Simulation summary

PtYP [P-6m2] | r²SCAN, from the optical spectrum | plasma energy of the free electrons 4.23 eV
GaInN2 [P3m1] | HSE06 | net magnetic moment 0.00 μB/atom
BiF5 [I4/m] | r2SCAN | density-of-states mass of the electrons 1.04 mₑ | electron mass in the lightest direction 0.86 mₑ | electron mass in the heaviest direction 1.21 mₑ | electrons' distance to the next band at their edge 5.00 eV | density-of-states mass of the holes 24.98 mₑ | hole mass in the lightest direction 14.09 mₑ
PbMgLi2 [F-43m] | PBEsol | calculated band gap 0.00 eV
AlTlO2 [Pna2_1] | HSE06 | calculated band gap 3.62 eV
ZrCdO3 [R-3] | r²SCAN+rVV10 | net magnetic moment 0.00 μB/atom
Rh2HgS4 [Fd-3m] | HSE06 | calculated band gap 1.69 eV
Ge3F8 [C2/m] | DD-r²SCANH with spin-orbit coupling | excess of the least direct gap over the band gap by DD-r2SCANH 0.01 eV
CuZrSiP [P4/nmm] | r2SCAN | density 5.84 g/cm³ | energy above competing phases 20 meV/atom | cohesive energy 5.20 eV/atom | states at Fermi level 0.15 per eV per atom
ZnCaSbH [P4/nmm] | r2SCAN | density 4.90 g/cm³ | energy above competing phases 51 meV/atom
Ta3O7F [Cmmm] | r²SCAN+rVV10 | formation energy -3.20 eV/atom
NaSn4P3O12 [R3c] | r²SCAN+rVV10 | volume 15.5 Å³/atom; vs experiment: volume 16.06 Å³/atom (293 K, diffraction)